Formula & Symmetry & Case & Theory & Remark & Result & measured \\
\hline
NaGa2H7 & C2 & - & r2SCAN & - & atomic volume 17.1 Å³/atom & - \\
MgIrGa & I4mm & - & r2SCAN & - & theoretical density 10.47 g/cc; E_coh 4.34 eV atom⁻¹; density of states at the Fermi level 0.33 per eV per atom & - \\
K6BiH2Br & Pmn21 & - & r2SCAN+rVV10 & - & computed band gap Eg 1.64 eV & - \\
trigonal CTaV & P3m1, #156 & - & r2SCAN & - & ΔEf -0.58 eV atom⁻¹ & - \\
tetragonal Cl5NRb2V & I4/mmm, #139 & - & r2SCAN+rVV10 & - & atomic volume 26.7 Å³/atom & - \\
orthorhombic FeNiO4V & Imma, #74 & - & r2SCAN & - & theoretical density 5.33 g/cc; E_coh 5.55 eV atom⁻¹ & - \\
cubic Ba2MnO6Po & Fm-3m, #225 & - & r2SCAN+U & - & net magnetic moment μ 0.00 μB/atom & - \\
cubic BeRh & P213, #198 & - & r2SCAN & - & computed band gap Eg 0.00 eV & - \\
Li2GeTeO6 & R3 & - & HSE06 & - & computed band gap Eg 5.30 eV & band gap 4.65 eV (powder, diffuse reflectance) \\
tetragonal As2NaNi2 & I4/mmm, #139 & - & BEEF-vdW & - & net magnetic moment μ 0.00 μB/atom & - \\
rhombohedral N2SnSr & R-3m, #166 & - & r2SCAN & - & electronic dielectric permittivity εel (r2SCAN meta-GGA) 7.06 & - \\
monoclinic Ba10I8O15Tb6 & P2/m, #10 & - & r2SCAN+rVV10 & 4f levels left out & computed band gap Eg 3.64 eV & - \\
NaAu3Se2 & P-3m1 & - & r2SCAN & - & net magnetic moment μ 0.00 μB/atom & - \\
monoclinic Cl5HMo2O & Pm, #6 & - & r2SCAN+rVV10 & - & maximum local magnetic moment 1.42 μB; magnetic polarization J 0.00 T & - \\
monoclinic Ba3I2Se4 & C2/c, #15 & - & r2SCAN+rVV10 & - & atomic volume 35.9 Å³/atom & - \\
tetragonal FeNiSb2Zr2 & I-42d, #122 & gap: HSE06, wavelength: 589, thickness: 500 & r2SCAN+rVV10 with independent particles and HSE06's gap, at long wavelengths & - & long-wavelength refractive index (IPA) 4.15; independent-particle birefringence Δn in the long-wavelength limit 0.038 & - \\